DFT results

orthorhombic TlSbF$_8$ in Amm2, #38 | r²SCAN | calculated band gap 1.9 eV
PbAl2ZrO6 in R32 | GW (G0W0@PBE) | calculated smallest direct gap 4.516 eV
monoclinic Ba$_4$SiI$_4$ in C2/m, #12 | HSE | calculated band gap 0.8 eV
monoclinic ordered ZnTe0.25S0.25Se0.5 in Pm, ordered Pm structure with 62% unlike-atom pairs | r²SCAN | lattice constant a 6.620 Å | lattice constant b 4.032 Å | lattice constant c 6.985 Å | density 5.158 g/cm³ | mean distance to the nearest neighbour 2.417 Å
tetragonal CO$_2$ in P4$_2$/mnm, #136, P = 1 GPa | DFT-LDA (remark: without LO-TO splitting) | highest zone-center phonon 2393 cm-1 [measured: CO2 (alpha-CO2 (cubic), Pa-3): highest zone-centre phonon = 2344 cm⁻¹ (film, 65 K, infrared transmission spectroscopy)]
UNiSb in P63/mmc | MACE-MPA-0 (machine-learned potential) | shear modulus (Hill average) 37.66 GPa | Young's modulus (Hill average) 101.0 GPa | elastic constant C11 147.3 GPa | elastic constant C12 98.90 GPa | elastic constant C13 83.29 GPa | elastic constant C33 134.3 GPa
monoclinic In$_2$NP in Cm, #8 | r²SCAN | lattice constant a 19.96 Å | lattice constant b 3.845 Å | lattice constant c 6.313 Å | density 5.647 g/cm³ | mean distance to the nearest neighbour 2.268 Å | β of the conventional cell 90.03 °
monoclinic Ge$_4$Si$_7$C in Pm, #6 | GGA-PBEsol | calculated band gap 0.0 eV
WTeO$_6$, freestanding sheet | LDA+U (remark: doubtful) | work function 8.8 eV
cubic Co$_7$In in Fm$\bar{3}$m, #225, P = 2.5 GPa | GGA-PBEsol | volume 11 Å³/atom
Sr4In3AuN4 in I4mm, +1.5% biaxial strain in the (001) plane, other dimensions held | MACE-MPA-0 (machine-learned potential) | energy relative to the unstrained cell 3.348 meV/atom | mean in-plane stress, positive in tension 1.662 GPa
Fe3CuSi4 in R3 | r²SCAN | formation energy -0.2 eV/atom